Computed values

compound & space group & case & functional & remark & result & expt. \\
\hline
O8 Si2 Ti1 W1 & Imm2 & - & HISS & - & calculated Eg 3.0 eV & - \\
rock-salt YN & Fm-3m & +3.6% shear strain between [001] and [110] & rVV10 & without LO-TO splitting & highest Γ-point phonon frequency 192 cm⁻¹ & - \\
ordered In2P0.5As0.5Bi & P-42m & - & GGA-PBEsol & - & cell volume per atom 32 A^3/atom & - \\
foordite (tin niobate) & - & under biaxial strain of -1.5% in the (001) plane & GGA-PBEsol & - & cell volume per atom 13 A^3/atom & unstrained SnNb2O6 (C2/c): volume = 12.87 Å³/atom (diffraction) \\
Ca1 Cs1 P1 & P4/nmm & - & GGA-PBEsol & - & elastic modulus C13 15.69 GPa; elastic modulus C33 37.49 GPa; elastic modulus C44 7.57 GPa; VRH Poisson's ratio 0.276; speed of sound (longitudinal, polycrystalline) 3.484 km s⁻¹; shear sound speed (polycrystalline) 1.937 km s⁻¹ & - \\
manganese(II) metasilicate (MnSiO3) & R-3 & lattice fixed to that of MnGeO3 & PBEsol+DMFT & - & maximum PM-phase persistent d-shell moment 4.872 Bohr magnetons; largest equal-time local magnetic moment of any d shell 4.884 Bohr magnetons & - \\
ordered Ba0.5Ca0.5I0.25Br1.75 & Cm & - & rVV10 & - & hole effective mass (harmonic mean over directions) 1.094 m_0; G_VRH 6.50 GPa; E_VRH 16.96 GPa; VRH Poisson's ratio 0.304 & - \\
Mn1 Sb1 Ti1 & P4/nmm & - & DFT-LDA & doubtful: it includes the strain energy of another functional's geometry & enthalpy of formation -0.4 eV atom⁻¹ & - \\